r2SCAN meta-GGA gives Na2LaBiSe2S2 (P2/m, #10) a cell volume per atom of 26.3 A^3/atom.

DFT-LDA gives Zn2SnTe4 (I-4, #82) a cell volume per atom of 30.2 A^3/atom.

rVV10 gives TiMo2S4Se2 (P-3m1, #164) a cell volume per atom of 19.6 A^3/atom.

r2SCAN meta-GGA predicts that Li2O (Pnma) (-1% uniaxial strain along [010]) has a cell volume per atom of 7.5 A^3/atom. Measurements on unstrained Li2O (Fm-3m) find a volume of 8.26 Å³/atom (diffraction).